With r2SCAN, we obtain for the (201) surface of Ta2Cr2C3 [C2/m] a surface formation energy of 2.0 J m⁻².
With r2SCAN, we obtain for Co12NdB6 [R-3m, no. 166] a V/N of 10 Å³ per atom.
With r²SCAN+rVV10, we obtain for VYO3 [Pnma, no. 62] (remark: the magnetic order is undecided) a largest atomic magnetic moment of 1.50 μ_B. Experimentally, it has an ordered moment of 1.72 μB (low-temperature perovskite phase (below 75 K), single crystal, for V, neutron diffraction magnetic refinement).
With r²SCAN+D4, we obtain for H2S [Pbcm, no. 57] a density of 1.31 g/cm^3 and an E_compound − E_competing phases of -67 meV atom⁻¹. In experiments on H2S (phase not stated), the density is 1.12 g/cm³ (187.6 K, solid at melting point).
With r2SCAN, we obtain for spinel Cr2CdS4 (100) [Fd-3m, no. 227] a surface formation energy of 0.8 J m⁻².
Calculations on Fe2BaP2 [I4/mmm, no. 139] with r2SCAN yield a bulk modulus of 63 GPa.
With r2SCAN, we obtain for Cr2ThSi2 [I4/mmm, no. 139] a magnetic moment per atom of 0.0 μB/atom.
Calculations on V3CaO8 [Cm, no. 8] with r2SCAN (remark: the magnetic order is undecided) yield a magnetic moment per atom of 0.1 μB/atom.
Calculations on alpha-InCuSe2 with the RPA on a second structure type (on r²SCAN's orbitals) yield an E_rel (α-NaFeO2 type, RPA) of 151 meV atom⁻¹ and an unsigned energy difference vs. the polymorph isostructural with α-NaFeO2 (RPA) of 151 meV atom⁻¹.
With r2SCAN, we obtain for CuNaO2 [C2/m, no. 12] a ΔEf of -1.2 eV atom⁻¹.
With r2SCAN, we obtain for ZnZr6O [P-1, no. 2] a density of 6.67 g/cm^3, an E_compound − E_competing phases of 80 meV atom⁻¹, an atomization energy per atom of 5.57 eV atom⁻¹ and a DOS at EF of 0.61 per eV per atom.
With r2SCAN, we obtain for Cd2AgLi6 (10-11) [R-3m, no. 166] a vacuum work function of 3.0 eV.
Calculations on Ni4Cu3TmO12 [Im-3, no. 204] with r2SCAN yield a ρλ figure of merit of 31.0 10⁻¹⁶ Ω m², a best-axis resistivity scaling figure of merit ρ0 × λ of 31.0 10⁻¹⁶ Ω m², a ρλ along the worst axis of 31.0 10⁻¹⁶ Ω m² and a spin polarization of the current (negative for minority spin) of 100 %.
With G0W0 from r²SCAN, before the exciton, we obtain for Ag3AsSe4 [Pmn21, no. 31] a theoretical QP gap Eg (G₀W₀, no e–h interaction) of 0.84 eV.
Calculations on LiAsSe2 [Cc, no. 9] with r²SCAN+rVV10 yield a ΔEf of -0.6 eV atom⁻¹.
Calculations on AlMoB MAB phase [Cmcm, no. 63] with PBEsol yield a V/N of 11 Å³ per atom. Experiment gives it a volume of 11.61 Å³/atom (diffraction).
Calculations on NiRhAs [P4/nmm] with r2SCAN yield a density of 10.01 g/cm^3, an E_compound − E_competing phases of -40 meV atom⁻¹, an atomization energy per atom of 4.75 eV atom⁻¹ and a DOS at EF of 0.14 per eV per atom. As measured, it has a density of 10.09 g/cm³ (zaccariniite).
With r2SCAN, we obtain for CaIrO3-type Al2O3 [Cmcm] a V/N of 8 Å³ per atom. When Al2O3 (R-3c) is measured, the volume is 8.50 Å³/atom (diffraction).
With r2SCAN, we obtain for Sc6Te2Se (310) [C2/m, no. 12] a vacuum work function of 3.3 eV.
With r²SCAN+rVV10, we obtain for Co [Fm-3m, no. 225] a ΔEf of 0.0 eV atom⁻¹. In experiments on it, the formation enthalpy is 0.11 kcal/mol (face-centered cubic, 298 K, relative to hexagonal Co).
Calculations on FeCu6O8 [Fm-3m, no. 225] with r²SCAN+U (remark: the magnetic order is undecided) yield a largest atomic magnetic moment of 4.08 μ_B, a magnetic polarization J of 0.25 T, an absolute spin polarisation at the Fermi level of 68 % and an energy of the lowest non-ferromagnetic order relative to the ferromagnetic state of -37 meV per magnetic atom.
With r2SCAN, we obtain for Mn4Tb3CaO12 (001) [Pm, no. 6] a surface formation energy of 1.2 J m⁻².
Calculations on Ni3Ca2O8 [C2/m, no. 12] with the RPA on the bulk modulus (on r²SCAN's orbitals) yield a bulk modulus in the random-phase approximation of 139.7 GPa.
With r2SCAN, we obtain for Ni3Y [R-3m, no. 166] a theoretical E_gap of 0.0 eV.
With r2SCAN, we obtain for perovskite CaRhO3 [Pnma] a V/N of 11 Å³ per atom.
Calculations on Ca2AsI [R-3m, no. 166] with r²SCAN+rVV10 yield a density of 3.85 g/cm^3, an E_compound − E_competing phases of -42 meV atom⁻¹ and an atomization energy per atom of 3.89 eV atom⁻¹.
Calculations on AlMoGe [P3212, no. 153] with r2SCAN yield a magnetic moment per atom of 0.0 μB/atom.
With r²SCANh, we obtain for PtRb2Te2 [Immm, no. 71] a theoretical direct band gap of 2.24 eV, a theoretical energy gap including spin-orbit interaction of 1.69 eV, a density of 5.86 g/cm^3 and an E_compound − E_competing phases of -56 meV atom⁻¹.
With r2SCAN, we obtain for ZrHf2Si2 [Pmc21, no. 26] a density of 9.20 g/cm^3, an E_compound − E_competing phases of 1 meV atom⁻¹, an atomization energy per atom of 6.43 eV atom⁻¹ and a DOS at EF of 0.68 per eV per atom.
With r2SCAN, we obtain for PbZnCa [P63/mmc, no. 194] a ΔEf of -0.4 eV atom⁻¹.
Calculations on ScMg2SbO6 [R3, no. 146] with HSE06 yield a V/N of 11 Å³ per atom.
With r2SCAN, we obtain for GaSiO3 [P1] a ΔEf of -2.4 eV atom⁻¹.